Calculated properties

In experiments on ZnGeN2 (Pna21), the highest zone-centre phonon is 785.9 cm⁻¹ (single crystal, polarized micro-Raman). Calculations on ZnGeN2 (R3m) with DFT-PBEsol (remark: without LO-TO splitting) yield a highest Γ-point phonon frequency of 768 1/cm. With SevenNet-l3i5 (machine-learned potential), we obtain for TaCrC2 (R-3m) a ΔE_f of -0.23 eV/atom. With DFT-PBE, we obtain for GaIn2AsSb2 (Imm2) an average volume per atom of 32.2 Å³ per atom. Measurements on unstrained NbP (I41md) find a highest zone-centre phonon of 391 cm⁻¹ (single crystal, Raman at room temperature). Calculations on NbP (I41md) (uniaxially strained by -1% along [110]) with WC (remark: without LO-TO splitting) yield a highest Γ-point phonon frequency of 393 1/cm. When KInSe2 (C2/c) is measured, the band gap is 2.71 eV (film, UV/visible spectroscopy). Calculations on KInSe2 (I-42d) ((001) biaxial strain, ε = -1%) with HSE06@PBE yield a theoretical bandgap energy of 2.20 eV. Calculations on cubic perovskite CaNbO3 with DFT-PBEsol yield an average volume per atom of 12.9 Å³ per atom. With DFT-r2SCAN, we obtain for KCrF3 (Pm-3m) a net magnetic moment μ of 0.80 μB per atom. Calculations on Hf2VC3 (P21/m) with DFT-r2SCAN yield an average volume per atom of 11.3 Å³ per atom.